{"compound": "TiNbGe4", "space_group": "F222", "method": "GGA-PBE", "mean atomic volume [Å³ per atom]": 16.3}
{"compound": "T′-CuLa2O4", "method": "PET-OMat-S (machine-learned potential)", "mean atomic volume [Å³ per atom]": 14.6, "measured": "CuLa2O4 (Cmce): volume = 13.63 Å³/atom (diffraction)"}
{"compound": "In4ScAlAs4N2", "space_group": "P3m1", "method": "r2SCAN meta-GGA", "mean atomic volume [Å³ per atom]": 22.7}
{"compound": "CdHgSTe", "space_group": "R3m", "method": "r2SCAN meta-GGA", "mean atomic volume [Å³ per atom]": 30.5}